With vdW-DF3-opt2, we obtain for MnSn2 (I4/mcm) an energy of formation of 0.01 eV per atom. Experiment gives it a formation enthalpy of -27.4 kJ/mol (tetragonal, 298 K).
Calculations on Ba(IO3)2·H2O (C2/c, monoclinic) with r²SCAN+D3 yield a lattice constant a of 13.119 Å, a lattice constant b of 7.937 Å, a lattice constant c of 8.992 Å and a cell angle β of 131.25 degrees. In experiments on it, b = 7.981 Å (single crystal, 295 K, single-crystal X-ray diffraction, on the paper's own axes).
Calculations on C15 ZrCo2 with r²SCAN+rVV10 yield a cohesive energy of 5.54 eV per atom.
Calculations on Mn15Si26 (I-42d) with PBE0 yield an energy of formation of 0.08 eV per atom.
Calculations on dicesium carbonate (P21/c, monoclinic) with rVV10 yield a lattice constant a of 6.177 Å, a lattice constant b of 10.481 Å, a lattice constant c of 7.748 Å and a cell angle β of 97.69 degrees.
Calculations on orthorhombic ZnGeN2 (Pna21) (on the r2SCAN structure) with r²SCAN with spin-orbit coupling yield a computed least direct gap of 2.30 eV. Measurements on ZnGeN2 (Pna21) find a band gap of 3.2 eV.
Calculations on dolerophanite (copper(II) oxysulfate) with B3LYP yield a computed least direct gap of 3.37 eV.
With LAK, we obtain for NiSO4·H2O (C2/c, monoclinic) an energy of formation of -1.43 eV per atom.